Simulation summary

Within GFN1-xTB (tight binding), rhombohedral Pb$_{4}$SnSe$_{5}$ (space group R$\bar{3}$m, no. 166) (-1% equibiaxial strain in (0001)) is found to have an average volume per atom of 25.0 A^3/atom.
Within rev-vdW-DF2, monoclinic Sn$_{3}$CdO$_{4}$ (space group Cm, no. 8) (at the lattice parameters of Sn$_{3}$GeO$_{4}$) is found to have a computed minimum direct energy gap of 0.666 eV.
Within LDA, Zn₂AsBr (space group P3m1, #156) (-3% (112̄0) biaxial strain) is found to have a strain energy of 8.406 meV/atom and a ⟨σ$_{∥}$⟩ (tension positive) of -1.912 GPa.
Within PBE, a two-dimensional crystal of In$_{4}$Te$_{2}$SeS (uniaxial strain of +1.5% parallel to the shortest primitive vector, no Poisson relaxation) (remark: doubtful) is found to have an ionization potential (IP) of 5.35 eV.
TiPt3Si4 (space group Pm) (-1.5% biaxial strain in the (001) plane) was studied in PBEsol (remark: doubtful: the average over energy may be far from the value at the Fermi level itself, and can even change the other way), where its N(E) within ~0.2 eV of E$_{F}$ equals 0.567 states/eV per atom.
Within PBEsol, tetragonal HfZrN$_{2}$ (space group P4/mmm, no. 123) is found to have a cell parameter a of 3.199 Å, a unit-cell parameter c of 4.520 Å, a ρ$_{calc}$ of 10.69 g/cc and a mean nearest-neighbour distance of 2.260 Å.
alpha-CsSnI3 (space group Pm-3m) (+1.2% uniaxial strain along [111]) was studied in PBEsol, where its computed minimum direct energy gap equals 0.146 eV.
Within LDA, rock-salt GeTe is found to have an average volume per atom of 26.0 A^3/atom. Measurements on it find a volume of 27.27 Å³/atom (diffraction).
A sheet of SnGeBi4Te8 (+3.6% biaxial strain in its plane) was studied in revTPSS, where its computed minimum direct energy gap equals 0.915 eV.
Within revTPSS, monoclinic Cu$_{2}$InAlO$_{4}$ (space group P2/m, no. 10) is found to have a hole effective mass (harmonic mean over directions) of 1.109 m_e.
rock-salt PbSe (space group Fm-3m) (+0.8% biaxial strain in the (001) plane) was studied in GW (G0W0@PBE), where its computed minimum direct energy gap equals 0.811 eV. As measured, unstrained PbSe (rocksalt, Fm-3m) has a smallest direct gap of 0.29 eV (300 K, direct).
Within MEAM (force field), Pt2Mo-type VNi$_{2}$ (P = 4.5 GPa) (remark: doubtful: it relaxed to a cell whose proportions differ from the given one's by over 8%) is found to have an average volume per atom of 11.9 A^3/atom. When VNi2 (Immm) at ambient pressure is measured, the volume is 11.57 Å³/atom (diffraction).
TaRu (space group P4/mmm) was studied in PET-OMat-S (machine-learned potential), where its average volume per atom equals 16.0 A^3/atom. Experimentally, it has a volume of 15.79 Å³/atom (diffraction).
monoclinic Sc$_{2}$Al$_{3}$BN$_{6}$ (space group Cm, no. 8) was studied in PBEsol, where its hole effective mass (harmonic mean over directions) equals 3.994 m_e.
Within PET-MAD-S 1.6 (machine-learned potential), orthorhombic Y$_{2}$In$_{3}$AlN$_{6}$ (space group Amm2, no. 38) is found to have an E$_{form}$ of -0.76 eV atom⁻¹.
tetragonal InGaSe$_{2}$ (space group P4/mmm, no. 123) ((001)-plane biaxial strain: +4.5%, cell clamped out of plane) was studied in PBEsol (remark: without LO-TO splitting), where its highest optical phonon frequency at Γ equals 146 cm^-1.
Within r2SCAN, orthorhombic SiPN$_{3}$ (space group Amm2, no. 38) is found to have an ε$_{s}$ of 8.6.
Within r2SCAN, tetragonal Hf$_{2}$TiMoN$_{4}$ (space group P4mm, no. 99) (P = 3 GPa) is found to have a cell parameter a of 3.115 Å, a unit-cell parameter c of 8.819 Å, a ρ$_{calc}$ of 10.81 g/cc, a mean nearest-neighbour distance of 2.111 Å, a smallest first-neighbour distance of hafnium of 2.111 Å and a maximum first-shell Hf–neighbour separation r$_{max}$ of 2.357 Å.
Within PBEsol, cubic Cu$_{3}$Bi (space group Fm$\bar{3}$m, no. 225) (remark: without LO-TO splitting) is found to have a highest optical phonon frequency at Γ of 133 cm^-1.
Within r2SCAN, Sr2TiNbO6 (space group P4/mmm) is found to have an E$_{form}$ of -3.29 eV atom⁻¹.
Within GFN1-xTB (tight binding), monoclinic PbSi$_{2}$N$_{4}$ (space group Cc, no. 9) (remark: without LO-TO splitting) is found to have a highest optical phonon frequency at Γ of 929 cm^-1.
rhombohedral SnSiGe$_{2}$ (space group R3m, no. 160) ((10$\bar{1}$0)-plane biaxial strain: +2%, cell clamped out of plane) was studied in PBEsol, where its N(E) within ~0.2 eV of E$_{F}$ equals 0.062 states/eV per atom, its strain energy equals 8.831 meV/atom and its ⟨σ$_{∥}$⟩ (tension positive) equals 2.815 GPa.
Within PBE, orthorhombic NbWGe$_{2}$Si$_{2}$ (space group Amm2, no. 38) is found to have an average volume per atom of 15.1 A^3/atom.
Within LDA, Ta2NbSi6 (space group C222) (+2.4% uniaxial strain along [010]) is found to have a N(E) within ~0.2 eV of E$_{F}$ of 0.342 states/eV per atom.